Calculated properties

Formula, Symmetry, Case, Method, Remark, Maximum zone-center phonon frequency (no LO-TO splitting) [1/cm], experiment
BeCd4S4Se, R3m, -, r2SCAN, without LO-TO splitting, 605, -
RbCsPtF6, P312, -, r2SCAN, without LO-TO splitting, 576, -
cadmium silicon phosphide chalcopyrite, -, -, r2SCAN, without LO-TO splitting, 477, -
PdTl₂F₆, "Fm3̄m, No. 225", -, PBEsol, without LO-TO splitting, 585, -
BI₃ (boron triiodide), "P6₃/m, No. 176", under 2 GPa, rVV10, without LO-TO splitting, 662, -
Cu₄Al₃, "Immm, No. 71", -, r2SCAN, without LO-TO splitting, 365, -
Ba₂SrInN, "P4/mmm, No. 123", -, PBEsol, without LO-TO splitting, 163, -
MgNi₃Ag₂, "P3̄m1, No. 164", in the MgPd₃Ag₂ lattice, r2SCAN, without LO-TO splitting, 217, -
InAlPSb, "P4̄m2, No. 115", -, PET-OMAD-S (machine-learned potential), without LO-TO splitting, 371, -
CsLiMgO₂, "C2/m, No. 12", -, PBEsol, without LO-TO splitting, 578, -
quartz-type germanium dioxide, -, "+4.5% shear, axes [11̄00] and [112̄0]", r2SCAN, without LO-TO splitting, 946, unstrained GeO2 (P3121): highest zone-centre phonon = 960 cm⁻¹ (Raman)
LiCaP, "P6̄m2, No. 187", -, PET-OMat-S (machine-learned potential), without LO-TO splitting, 474, -
In₄BSb₅, "Imm2, No. 44", "+1% biaxial strain in (001), no Poisson relaxation", PET-OMAD-S (machine-learned potential), without LO-TO splitting, 509, -
AuCuHgGeS₄, "I4̄, No. 82", -, PBEsol, without LO-TO splitting, 349, -
ordered Mg₀.₅Hg₀.₅Te, "Pmn2₁, No. 31", under 1 GPa, PBEsol, without LO-TO splitting, 269, -
Ga₃AlBAs₅, "R3m, No. 160", -, PBEsol, without LO-TO splitting, 606, -
beta-MgAgSb, P4/nmm, +1.5% biaxial strain in the (100) plane, PBEsol, without LO-TO splitting, 202, -
HfTaW₂C₄, "Cmmm, No. 65", -, SevenNet-l3i5 (machine-learned potential), without LO-TO splitting, 639, -
AlB₂ (aluminum diboride), "P6/mmm, No. 191", uniaxially strained by +1.2% along [112̄0], SG4, without LO-TO splitting, 985, "unstrained AlB2 (hexagonal AlB2-type, P6/mmm): highest zone-centre phonon = 980 cm⁻¹ (Raman scattering)"
NaSnH, "Ama2, No. 40", -, PBEsol, without LO-TO splitting, 1296, -
SrCu₂SiS₄, "I4̄2m, No. 121", +3.6% biaxial strain parallel to (001), PBEsol, without LO-TO splitting, 501, -
HfNbRuZn, "I4/mmm, No. 139", -, r2SCAN, without LO-TO splitting, 218, -
rock-salt niobium carbide, "Fm3̄m, No. 225", "under uniaxial strain of +2.25% in the [111] direction, other dimensions fixed", PBEsol, without LO-TO splitting, 517, "unstrained NbC (Fm-3m): zone-centre TO phonon = 17 THz (zone-centre optical mode, TO and LO not distinguished)"
Sr₂Cr₂OSe₂F₂, "I4/mmm, No. 139", under 12 GPa, r2SCAN, without LO-TO splitting, 527, -